DFT results

| crystal | symmetry | case | experiment | theory | remark | result |
|---|---|---|---|---|---|---|
| ordered Ga0.25Al0.75N | Cm | ordered Cm structure with 46% unlike-atom pairs | - | PET-MAD-S 1.6 (machine-learned potential) | - | energy relative to the Pm ordering -0.875 meV atom⁻¹ |
| Sr2Cu2VO5 | Immm | - | - | PBE+U | - | net spin moment 0.05 μB per atom |
| CsCl-type thallium bromide | Pm-3m | - | volume 31.52 Å³/atom (diffraction) | optB86b-vdW | - | average volume per atom 31.1 Å³ per atom |
| GaAlNP | Pmm2 | [100] axis strained by +1.5%, remaining dimensions unchanged | - | LAK | - | computed lowest direct bandgap 0.394 eV |
| ordered InTe0.5Se0.5 | - | two-dimensional crystal | - | DFT (LDA) | doubtful | CBM depth below vacuum 4.33 eV |
| Zr2TaNbN4 | Pmm2 | - | - | SevenNet-0 (machine-learned potential) | - | average volume per atom 11.5 Å³ per atom |
| K2TaNbO6 | P4/mmm | - | - | DFT-PBEsol | - | density 5.864 g/cm^3; mean nearest-neighbour distance 2.157 angstrom; unit cell dimension a 3.988 angstrom; c 7.977 angstrom |
| AgNiAsCl | R3m | biaxially strained by +1.5% in the (0001) plane | - | vdW-DF-cx | - | average volume per atom 18.1 Å³ per atom |
| TiNbCN | R3m | - | - | DFT-PBEsol | - | ΔHf -1.22 eV/atom |
| Th2N2BrCl | P2_1/m | +3% (001) biaxial strain, out-of-plane dimension fixed | - | DFT-PBEsol | - | electron effective mass 0.74 m_e |
| Mg2MnSe3 | C2/m | - | - | DFT-PBEsol | - | computed Eg 0.93 eV |
| ordered Mg0.2Cd0.8Ag | P4/mmm | -3% (110) biaxial strain, out-of-plane dimension fixed | - | PET-OMAD-S (machine-learned potential) | - | energy difference ΔE with respect to the unstrained lattice 22.88 meV atom⁻¹; avg. in-plane stress (+ = tension) -7.479 GPa |
| ordered AgCl0.25I0.75 | P3m1 | -1% uniaxial deformation along [11-20] | - | PBE0@PBE | - | computed Eg 2.80 eV |
| Mo3ReS8 | P-6m2 | biaxially strained by +1.5% in the (0001) plane | - | PBE+D3(BJ) | - | average volume per atom 17.6 Å³ per atom |
| FeCr3C4 | Pmmm | - | - | DFT-PBEsol | doubtful: it includes the strain energy of another functional's geometry | ΔHf 0.21 eV/atom |
| tetragonal zirconia | - | +2% uniaxial deformation along [110] | - | DFT-PBEsol | - | energy difference ΔE with respect to the unstrained lattice 5.546 meV atom⁻¹; σ (uniaxial, tension positive) 8.300 GPa |